- Cu32Hg15MnO64 in I-4: r2SCAN+U enthalpy of formation -0.57 eV per atom
- YAl7Si16O40(O2)4 in P1: r2SCAN+rVV10 enthalpy of formation -2.90 eV per atom
- Ba2PI in R-3m: HSEsol enthalpy of formation -1.63 eV per atom
- ScIn2S4 in R-3m: r2SCAN+rVV10 enthalpy of formation -1.14 eV per atom
- AgInTeSe in I212121: r2SCAN+rVV10 enthalpy of formation -0.40 eV per atom
- ZrIn15As16 in I-42m: r2SCAN+rVV10 enthalpy of formation -0.35 eV per atom
- Sr3WO6 in P21/c, no spin: r2SCANh enthalpy of formation -2.98 eV per atom
- cubic Pb2MgTeO6: HSE06+D3 enthalpy of formation -1.52 eV per atom
- Li3Cu7P4 in C2/m: r²SCAN enthalpy of formation -0.33 eV per atom
- Sr2La2O5 in Cmce: HSE06 enthalpy of formation -3.10 eV per atom
- Hf7Cu10 in Cmce: r²SCAN enthalpy of formation -0.19 eV per atom
- Sc3SbTe3 in I4132: r²SCAN enthalpy of formation -1.34 eV per atom
- Li2O (dilithium oxide) in Pnma: r²SCAN enthalpy of formation -1.89 eV per atom; vs measured: Li2O (Fm-3m): formation enthalpy -598 kJ/mol, or -2.066 eV/atom (298 K, Kubaschewski thermochemical tables)
- BaAl3Sn in I4mm: r²SCAN enthalpy of formation -0.31 eV per atom
- TcBe16Sn15As32 in P-4: r²SCAN enthalpy of formation -0.22 eV per atom
- Ba2InTaO6 in Fm-3m: r2SCAN+rVV10 enthalpy of formation -3.06 eV per atom
- Cs4InBi3 in P21/c, no spin: r2SCAN+rVV10 enthalpy of formation -0.48 eV per atom
- CaMgGa3 in I-4m2: r²SCAN enthalpy of formation -0.44 eV per atom
- Mg6ZnMnO8 in P4/mmm: HSE06 enthalpy of formation -2.50 eV per atom
- ScTi2N2 in R-3m: r²SCAN enthalpy of formation -1.70 eV per atom
- Sr4Bi3 in I-43d: PBEsol enthalpy of formation -0.93 eV per atom
- Pr2AsSe in R-3m, no spin: r²SCAN enthalpy of formation -2.01 eV per atom
- NaCl-type tungsten mononitride: r²SCAN enthalpy of formation 0.30 eV per atom; vs measured: WN (phase not stated): formation enthalpy -24 kJ/mol
- C2HN7O6 in P21/c: r2SCAN+rVV10 enthalpy of formation 0.03 eV per atom